First-principles data

monoclinic HgPb2Sn3Te6 (C2/m) by r²SCAN → atomic volume 32 Å³ per atom
Ag3PS4 (Pmn21) by PET-MAD-S 1.6 (machine-learned potential) → atomic volume 21 Å³ per atom; vs experiment: volume = 21.32 Å³/atom (diffraction)